DFT results

r²SCAN+D4 predicts that zirconyl sulfate (ZrO(SO4)) [C2/c] has a volume per atom of 14 Å³ per atom. PBEsol gives Al3PdBa [I4mm] a volume per atom of 22 Å³ per atom. r2SCAN predicts that SnNbTa [P3112] has a volume per atom of 19 Å³ per atom. r2SCAN predicts that Hg2LuNaO4 [C2/m] has a volume per atom of 16 Å³ per atom. r²SCAN+rVV10 predicts that BaSeS [Cc] has a volume per atom of 31 Å³ per atom. Experiment gives NaNH2 (Fddd) a volume of 11.79 Å³/atom (diffraction). r²SCAN+D3 predicts that sodium amide (NaNH2) [Fddd] has a volume per atom of 11 Å³ per atom. HSE06 predicts that CuSi2P3 [Cc] has a volume per atom of 18 Å³ per atom. HSE06+D3 gives Cd3IBr5 [Pmn21] a volume per atom of 29 Å³ per atom. r²SCAN+rVV10 predicts that MnGeTe2 [I41/amd] has a volume per atom of 25 Å³ per atom. r2SCAN gives BiBa2 [R-3m] a volume per atom of 60 Å³ per atom. r2SCAN predicts that GaPH2Br2 [Imm2] has a volume per atom of 23 Å³ per atom. r2SCAN gives AuBe2 [Fd-3m] a volume per atom of 11 Å³ per atom. r2SCAN gives GaAgSiSe4 [I-4] a volume per atom of 26 Å³ per atom. In the lab, SrMg2 (P63/mmc) shows a volume of 31.40 Å³/atom (diffraction). r2SCAN gives C14 SrMg2 [P63/mmc] a volume per atom of 31 Å³ per atom. HSE06 predicts that Be2HgS3 [Cmc21] has a volume per atom of 17 Å³ per atom. r²SCAN+rVV10 predicts that ZnSrAs2 [Imm2] has a volume per atom of 23 Å³ per atom.